Simulation summary

According to rev-vdW-DF2+SOC, NdOBiS2 [P4/nmm] has a net magnetic moment μ of 0.57 μB/atom.
At the PBEsol level, Hf₃Fe [Cmcm] (+2% biaxial strain in the (001) plane) shows a theoretical VBM–CBM gap of 0.00 eV.
According to rev-vdW-DF2, HfPtS₃Te [P3m1] (+3% uniaxial strain along [0001]) has an onset of the high-absorption region (α ≥ 10/μm) of 1.214 eV, an optical reflectivity at a wavelength of 589 nm of 39.14 %, a refractive index at 589 nm of 3.799, an extinction coefficient κ (λ = 589 nm) of 1.392, a refractive index at 193 nm of 1.895 and an extinction coefficient κ (λ = 193 nm) of 1.921.
At the HSE06 level, fct CoPt (remark: doubtful: it relaxed to a cell whose proportions differ from the given one's by over 8%) shows a net magnetic moment μ of 1.30 μB/atom. Measurements on it find a net moment of 1.2 μB/atom.
At the HISS level, YTaGa [P4/nmm] (remark: without LO-TO splitting) shows a highest-frequency Γ mode without LO–TO splitting of 212 cm-1.
According to MACE-MPA-0 (machine-learned potential), In₃NAs₂ [P3m1] has a mean atomic volume of 24.6 A^3/atom.
According to HSE06, Ni₅PtAl₂ [I4/mmm] has a net magnetic moment μ of 0.30 μB/atom.
At the r2SCAN+rVV10 level, C3H5ClN2S [P21/c] shows a hole effective mass (harmonic mean over directions) of 3.645 m_e.